First-principles data

[r²SCAN] ZrNi5 (#65): formation energy from the elements = -0.2 eV atom⁻¹; vs experiment: ZrNi5 (F-43m): formation enthalpy -209.9 kJ/mol (powder, calorimetry)
[r²SCAN] NaLi2As (#160): formation energy from the elements = -0.7 eV atom⁻¹